First-principles data

We ran HSE06+D3 on Se in R-3, No. 148 (under 1.5 GPa) (remark: doubtful) and found that its directional harmonic mean hole mass ⟨1/mh*⟩⁻¹ is 1.536 m₀. In experiments on Se (trigonal, P3121) at ambient pressure, the hole mass is 1.4 m_e (density-of-states).
When MgVO3 in Cmcm (-2% biaxial strain in the (010) plane) is calculated with DSH, the largest atomic spin magnetic moment is 1.069 μ_B and the median energy of optical excitations is 13.56 eV.
We ran r2SCAN on Rb₂KAg₃Sb₂ (rubidium potassium silver antimonide) in R-3m, No. 166 (biaxially strained by +2% in the (10-10) plane, cell otherwise fixed) and found that its average nearest-neighbor distance is 3.134 Å, its d_min(Rb–first shell) is 3.682 Å and its maximum first-shell bond length around rubidium is 4.170 Å.
When Ta8AlP3 in P422 is calculated with PBEsol, the formation energy is -0.58 eV/atom.
When BaAu2Ge in P63/mmc is calculated with SevenNet-l3i5 (machine-learned potential), the volume is 26.6 Å³ per atom.
We ran PBEsol on TiC (titanium carbide) in Cmmm, No. 65 and found that its volume is 10.2 Å³ per atom. As measured, TiC (Fm-3m) has a volume of 10.13 Å³/atom (diffraction).
We ran SevenNet-l3i5 (machine-learned potential) on MgRuO₄ (magnesium ruthenium oxide) in I4₁/amd, No. 141 (remark: without LO-TO splitting) and found that its highest-frequency Γ mode without LO–TO splitting is 916 cm-1.
When Rb2AgAuCl5F in Fmm2 is calculated with PBEsol, the me* is 0.42 m₀.
We ran HSE06+D3 on SrIn2O4 in R-3m (on the lattice of SrBi2O4) and found that its theoretical minimum direct band gap is 1.801 eV. Measurements on unstrained SrIn2O4 (orthorhombic, Pnma) find a band gap of 3.67 eV (powder, diffuse reflectance).
When intermetallic Ru₄Cu in Immm, No. 71 (+2.4% equibiaxial strain in (001)) is calculated with SCAN+rVV10, the DOS near EF (about ±0.2 eV) is 1.067 states/eV per atom.
When C2H8FN4O4P in Cc is calculated with r2SCAN+D3(BJ) (remark: doubtful: two programs disagree under rVV10), the b-axis length is 6.914 Å. When it is measured, a = 6.657, b = 6.995, c = 16.288 Å (single crystal, 119.8 K, single-crystal X-ray diffraction, on the paper's own axes).
When intermetallic TaNb in Pmm2, No. 25 is calculated with WC, the DOS near EF (about ±0.4 eV) is 1.394 states/eV per atom.
We ran r2SCAN on CuPTe₃ in P4₂/mnm, No. 136 and found that its formation energy is 0.09 eV/atom.
We ran PBEsol on PdCu2Sn4 in R-3m and found that its DOS near EF (about ±0.2 eV) is 0.376 states/eV per atom.
We ran HSE06 on Pb₂Zn₂S₃Te in Amm2, No. 38 and found that its theoretical energy band gap is 0.98 eV.
When V₂WSiGe₅ in P1, No. 1 (uniaxial strain ε = -3.6% along [010]) is calculated with PBEsol, the DOS near EF (about ±0.2 eV) is 0.521 states/eV per atom, the strain-induced change in total energy is 18.05 meV/atom and the uniaxial normal stress (compression negative) is -11.62 GPa.